Simulation summary

Calculations on Sr2CoO3Cl (I4mm) with HSE06 yield a V/N of 17.0 Å³/atom. When Sr2CoO3Cl (P4/nmm) is measured, the volume is 15.57 Å³/atom (diffraction).
With r2SCAN+rVV10, we obtain for RhOCl (Pmmn) a mass per unit volume of 5.31 g/cm³, an E_hull (compound itself excluded from the hull) of 86 meV/atom and a cohesive energy per atom of 4.18 eV per atom.
With r2SCAN+D4, we obtain for MoTeSe (P2_1/m, no. 11) a mass per unit volume of 6.96 g/cm³, an E_hull (compound itself excluded from the hull) of 21 meV/atom and a DOS at EF of 0.26 per eV per atom.
With PBEsol+DMFT at 600 K with a fixed double counting, paramagnetic, we obtain for MnBe5 (F-43m, no. 216) (double counting: fixed, kelvin: 600) a gap in the paramagnetic DMFT spectral function of 0.0 eV, a long-time μ_loc (DMFT) of 2.2 μ_B and a DMFT instantaneous local magnetic moment of 2.64 μ_B.
Calculations on Gd2Th4O11 (Cm) with r²SCAN yield a ΔEf of -4.01 eV per atom.
Calculations on Cs4FeN2I2 (Immm, no. 71) with r2SCAN+rVV10 yield a ΔEf of -0.79 eV per atom.
Calculations on LuIrPtIn (F-43m, no. 216) with r²SCAN yield a ΔEf of -0.79 eV per atom.
With r2SCAN+rVV10, we obtain for Pb4SnTe5 (R-3m, no. 166) a ΔEf of -0.45 eV per atom.
Calculations on IrCuBe2 (Fm-3m) with r²SCAN yield a modulus of rigidity (G) of 79 GPa and a modulus of elasticity of 211 GPa.
Calculations on Sr2CuO2I2 (I4/mmm, no. 139) with r2SCAN+rVV10 yield a computed smallest valence-to-conduction band separation at the same k-point of 0.91 eV.
With r2SCAN+U, we obtain for Cs2MgFeO4 (I-4, no. 82) a mass per unit volume of 4.68 g/cm³.
Calculations on SrCuAs (P6_3/mmc, no. 194) with r2SCAN+rVV10 yield a V/N of 22.0 Å³/atom.
Calculations on Mg2(SeO3)(TeO3) (Pmn2_1, no. 31) with r²SCAN yield a V/N of 11.9 Å³/atom.
With PBE, we obtain for VBeGe (Pnma) a V/N of 12.1 Å³/atom.
With r2SCAN+U, we obtain for CrO (P2/c, no. 13) a mass per unit volume of 4.91 g/cm³ and an E_hull (compound itself excluded from the hull) of 124 meV/atom.
Calculations on Na11Ni4Te3O19 (P1, no. 1) with r2SCAN+U yield a mass per unit volume of 4.57 g/cm³ and an E_hull (compound itself excluded from the hull) of 31 meV/atom.